monoclinic Ta$_{3}$IrO$_{8}$ [P2/m] was studied in DFT-r2SCAN (remark: doubtful), where its density of states within about 0.4 eV of the Fermi level equals 0.294 states/eV per atom.
Within optB88-vdW, trigonal NbW$_{2}$MoS$_{8}$ [P3m1] is found to have a volume of 18.8 Å³ per atom.
Within DFT-PBEsol, FeCoPt [P3m1] (remark: doubtful) is found to have an energy of formation of 0.02 eV per atom.
cubic Be$_{2}$C [Fm$\bar{3}$m] (-0.75% uniaxial strain along [111]) was studied in TPSS, where its hole mass (harmonic mean over directions) equals 0.314 m_e.
Within DFT-PBE, orthorhombic SrSc$_{2}$HfO$_{6}$ [Imm2] (+1.5% biaxial strain in the (001) plane) is found to have a mean electron mass of 1.44 electron masses.
Within PBE+D3(BJ), trigonal CuBiSe$_{2}$ [P3m1] is found to have a density of 6.780 g/cm³, a mean distance to the nearest neighbour of 2.516 Å, a lattice constant a of 4.079 Å, a lattice constant c of 7.315 Å and a mean distance from the Cu site to its 3 nearest neighbours of 2.383 Å.
Within DFT-PBE, fluorite-type SiO$_{2}$ [Fm$\bar{3}$m] is found to have an energy relative to the Cc structure of 1270 meV/atom.
Within HSE06@PBE, hexagonal SbI$_{3}$ [P6$_{3}$] (-1.2% uniaxial strain along [11-20]) is found to have a calculated band gap of 2.20 eV. Experiment gives unstrained SbI3 (R-3) a band gap of 2.1 eV (single crystal, 295 K, optical absorption).
Within MACE-MPA-0+D3(BJ) (machine-learned potential), orthorhombic TaNb$_{3}$Sb$_{4}$ [Pmm2] is found to have a lowest optical phonon at the zone centre (negative if imaginary) of 60.19 cm⁻¹.
Within PBE0@PBE, SrCdF4 [R-3m] is found to have a calculated smallest direct gap of 7.494 eV.
Within HSE06@PBE, a sheet of Ga6Se5S (remark: doubtful) is found to have an electron affinity of 3.68 eV.
Within LAK, monoclinic Ta$_{5}$Pt$_{3}$Si$_{8}$ [Pm] is found to have a density of states within about 0.4 eV of the Fermi level of 0.341 states/eV per atom.
Within DFT-PBEsol, trigonal Ag$_{9}$In$_{5}$ [P3m1] is found to have a lattice constant a of 2.999 Å, a lattice constant c of 35.29 Å, a density of 9.331 g/cm³ and a mean distance to the nearest neighbour of 2.907 Å.
Within DFT (LDA), In4TeSe2S [Fmm2] is found to have a volume of 26.1 Å³ per atom.
Within rVV10, orthorhombic CrTi$_{2}$HfN$_{4}$ [Pmmm] (+1% biaxial strain in the (001) plane) is found to have a net moment of 0.21 μB per atom.
Within r2SCAN+rVV10, trigonal In$_{2}$GaAsSb$_{2}$ [P3m1] (at 6 GPa) is found to have a lowest optical phonon at the zone centre (negative if imaginary) of 19.67 cm⁻¹.
Within GFN1-xTB (tight binding), hexagonal Ga$_{3}$PAs$_{2}$ [P6$_{3}$mc] is found to have an energy relative to the P3m1 order with 33% unlike pairs of 0.557 meV/atom.
Within PBE+D3(BJ), β-GaS [P63/mmc] is found to have a hole mass (harmonic mean over directions) of 0.392 m_e.
Within PBE+D3, trigonal Sn$_{4}$CuAu$_{3}$ [P$\bar{3}$m1] (+1% biaxial strain in the (0001) plane) (remark: doubtful: it includes the strain energy of another functional's geometry) is found to have an energy relative to the unstrained cell of 7.807 meV/atom.
tetragonal BaNi$_{2}$AsBi [I4mm] was studied in DFT (LDA), where its density of states within about 0.2 eV of the Fermi level equals 0.725 states/eV per atom.
Within MACE-MPA-0 (machine-learned potential), In3PNSb [Imm2] is found to have a shear modulus (Hill average) of 20.05 GPa and a Young's modulus (Hill average) of 54.62 GPa.
Within DFT-r2SCAN, CdO [Fm-3m] is found to have a lattice constant a of 4.724 Å, a density of 8.088 g/cm³, a mean distance to the nearest neighbour of 2.362 Å, a shortest distance from Cd to its first shell of neighbours of 2.362 Å and a longest distance from Cd to its first shell of neighbours of 2.362 Å. Experiment gives it a = 4.69 Å and a density of 8150 kg/m³ (cubic, 298 K).
Within PET-MAD-S 1.6 (machine-learned potential), orthorhombic CdHgSTe [Pmm2] (-1% biaxial strain in the (001) plane) is found to have a volume of 30.1 Å³ per atom.
monoclinic YInSi$_{2}$O$_{7}$ [C2] was studied in rSCAN, where its mean electron mass equals 0.47 electron masses.
rhombohedral BiFeO$_{3}$ [R3m] was studied in LAK, where its density of states within about 0.2 eV of the Fermi level equals 0.163 states/eV per atom, its spin polarisation near the Fermi level equals -13.32 % and its largest spin moment on one atom equals 4.192 μB. In experiments on BiFeO3 (rhombohedrally distorted perovskite, R3c), the ordered moment is 4.11 μB (single crystal, for Fe).
cubic Cs$_{2}$LiIrC$_{6}$N$_{6}$ [Fm$\bar{3}$m] (+3.6% biaxial strain in the (001) plane) was studied in DFT-PBEsol (remark: doubtful), where its hole mass (harmonic mean over directions) equals 2.280 m_e.
An isolated sheet of SnGeS$_{2}$ (+1.5% uniaxial strain in its plane, at right angles to a shortest lattice vector, other dimensions held) was studied in DFT (LDA), where its calculated band gap equals 1.02 eV.
Within rev-vdW-DF2, hexagonal Al$_{2}$SeS [P$\bar{6}$m2] is found to have a calculated band gap of 1.25 eV.
rhombohedral Cd$_{2}$Zn$_{3}$S$_{3}$Se$_{2}$ [R3m] (+1.5% uniaxial strain along [0001]) was studied in DFT (LDA), where its volume equals 22.4 Å³ per atom.
tetragonal HfZrSe$_{4}$ [I$\bar{4}$m2] (-1.5% uniaxial strain along [001]) was studied in DFT-PBEsol, where its mean transverse strain equals 0.099 %.
monoclinic SnSi$_{5}$C$_{6}$ [C2] (+0.8% biaxial strain in the (100) plane) was studied in GFN1-xTB (tight binding), where its hole mass (harmonic mean over directions) equals 0.825 m_e, its energy relative to the unstrained cell equals 1.982 meV/atom and its mean in-plane stress, positive in tension equals 3.385 GPa.
Within DFT-HSE06, trigonal ScInGaN$_{3}$ [P$\bar{3}$m1] (on the lattice of ScInAlN3) is found to have a calculated band gap of 2.09 eV.